First-principles data

Within GGA-PBEsol, TiNiC (space group P-62m) is found to have a bulk modulus of 279 GPa.
hexagonal HgO was studied in rev-vdW-DF2 (remark: doubtful), where its average κL at 300 K equals 1.422 W/m-K, its κL,c(300 K) equals 1.844 W/m-K and its direction-averaged lattice contribution to the thermal conductivity at 300 K with every element isotopically pure equals 1.426 W/m-K.
Within HSE06+D3, F (space group Fmmm) is found to have a ρ of 1.980 g/cm^3. As measured, F2 (solid) has a density of 1.9 g/cm³.
Fe5Ir (space group C2/m) was studied in PBEsol+DMFT, where its largest long-lived d-shell local moment in the paramagnetic state equals 2.211 μB and its largest instantaneous d-shell magnetic moment equals 2.579 μB.
Sr2GeO4 (space group P2_1/m) (under 4 GPa) was studied in GGA-PBEsol, where its average ε∞ equals 3.428 and its mean long-wavelength refractive index equals 1.851.
Within HSE, MgTi2O4 (space group Fd-3m) (under uniaxial strain of +2% in the [001] direction) (remark: without LO-TO splitting) is found to have a highest-frequency Γ mode without LO–TO splitting of 644 1/cm.
ScAl3N4 (space group Amm2) (ε_biax = +2% in the (010) plane, all other strains zero) was studied in GGA-PBEsol, where its ΔE vs. the undeformed cell equals 11.46 meV/atom and its average of the two in-plane principal stresses (tension taken as positive) equals 7.925 GPa.
Within GGA-PBEsol, Ag2CdTiTe4 (space group I-42m) is found to have a c33 of 54.19 GPa, a c44 of 9.90 GPa, a ν (Hill average) of 0.416, a polycrystalline longitudinal sound velocity of 3.162 km s⁻¹, a transverse sound velocity vt of the polycrystalline aggregate of 1.199 km s⁻¹ and a θD from elastic constants of 128.6 K.
Within r²SCAN+D4, AgBa2TlI6 (space group R3) (remark: doubtful) is found to have a me* of 0.82 m_e.
Cs2RbBi3Te2SSe3 (space group P1) was studied in r²SCAN+D3(BJ)-ATM, where its average ε∞ equals 8.469 and its mean long-wavelength refractive index equals 2.910.
Within DFT-LDA, InGa2P2As (space group Cm) is found to have a calculated lowest direct band-gap energy E_dir of 0.655 eV.
V2Co3Ni (space group Cmmm) (at 10 GPa) was studied in PET-OMat-S (machine-learned potential), where its atomic volume equals 10.8 Å³ per atom.
NiPtCuAl (space group Pmmm) (at the lattice parameters of AgPtCuAl) was studied in r²SCAN (remark: without LO-TO splitting), where its highest-frequency Γ mode without LO–TO splitting equals 220 1/cm.
Ga7As3Sb4 (space group R3m) (at the lattice parameters of In7As3Sb4) was studied in r²SCAN, where its average nearest-neighbor distance equals 2.703 Å and its average of the 4 shortest interatomic distances from the Ga site equals 2.759 Å.
Within HSE, AgFeO2 (space group I-42d) is found to have an atomic volume of 14.0 Å³ per atom. In experiments on AgFeO2 (R-3m), the volume is 12.39 Å³/atom (diffraction).
Within Tersoff (force field), Ge2Si (space group P3m1) is found to have an atomic volume of 21.7 Å³ per atom.
Hf2RuPd (space group Fm-3m) was studied in PET-OMAD-S (machine-learned potential), where its E_form equals -0.65 eV/atom.
Within GGA-PBEsol, L12 TiPt3 (space group Pm-3m) (+2% uniaxial strain along [111]) is found to have an atomic volume of 15.0 Å³ per atom. As measured, unstrained TiPt3 (Pm-3m) has a volume of 14.80 Å³/atom (diffraction).
Within B1WC, elpasolite Cs2NaInCl6 is found to have a calculated bandgap of 4.55 eV. Experiment gives Cs2NaInCl6 (Fm-3m) an optical gap of 4.9 eV (powder, UV-vis absorption).
Within PET-OMAD-S (machine-learned potential), NaScAg2Cl6 (space group R3) is found to have a lowest zone-centre optic mode frequency (negative when imaginary) of 40.63 1/cm.
Within MACE-MPA-0 (machine-learned potential), Ta4Nb4MnFe (space group Cmmm) (under uniaxial strain of +1.6% in the [010] direction) is found to have an atomic volume of 16.8 Å³ per atom.
PbGe5Si2 (space group Pmm2) was studied in GGA-PBEsol, where its lowest zone-centre optic mode frequency (negative when imaginary) equals 45.41 1/cm.
GeSiC2 (space group R3m) was studied in mBEEF, where its atomic volume equals 11.4 Å³ per atom.
La2ZnGa (space group P4/mmm) was studied in GGA-PBEsol (remark: without LO-TO splitting), where its highest-frequency Γ mode without LO–TO splitting equals 122 1/cm.